Q: What does r²SCAN+rVV10 give for Ag2ZnGeTe4 (space group Pc)?
A: The density ρ is 5.99 g/cm3, the formation energy ΔEcp relative to the most competing phases is 2 meV/atom and the E_coh per atom is 2.94 eV per atom.

Q: What does r2SCAN give for cubic ruthenium zinc silicide Ru₄ZnSi₃ (space group Im3̄m)?
A: The bulk modulus is 267 GPa.

Task: estimate the r²SCAN+U result for CrVO4 (space group P2/c).
Answer: density ρ 4.81 g/cm3

Task: estimate the rev-vdW-DF2 result for rhombohedral Ag₅Br₂Cl₄ (space group R3̄m).
Answer: formation energy from the elements -0.43 eV per atom

Task: estimate the SCAN result for LiTcO2 (space group R-3m).
Answer: formation energy from the elements -1.74 eV per atom

Q: What does HSE06 give for monoclinic In₂MgP₁₂N₂₂ (space group C2/m)?
A: The magnetic moment is 0.00 Bohr magnetons per atom.

Task: estimate the r²SCAN+rVV10 result for BaWO3 (space group Pm-3m).
Answer: calculated energy gap 0.00 eV

Q: What does r²SCAN+rVV10 give for orthorhombic GeSe?
A: The elastic shear modulus is 29 GPa and the elastic modulus is 69 GPa.

Q: What does r2SCAN give for L12 FePt3 (space group Pm-3m)?
A: The formation energy from the elements is -0.30 eV per atom.
As measured, it has a formation enthalpy of -82.6 kJ/mol (give or take 0.024).

Task: estimate the r2SCAN result for tetragonal Sc₂ON (space group P4/nmm).
Answer: bulk modulus 198 GPa

Task: estimate the r2SCAN result for Mg6TiO8 (space group Fm-3m).
Answer: calculated energy gap 4.13 eV

Q: What does r2SCAN give for kesterite SnZnAg₂Te₄?
A: The mean atomic volume is 32.2 Å3/atom.